First-principles data

- Cr2WO6 (space group P321): r2SCAN+U volume 10.3 Å^3/atom [measured: Cr2WO6 (P42/mnm): volume 10.28 Å³/atom (diffraction)]
- Mo2MgCuN2 (space group P6_3/mmc): r2SCAN meta-GGA volume 11.3 Å^3/atom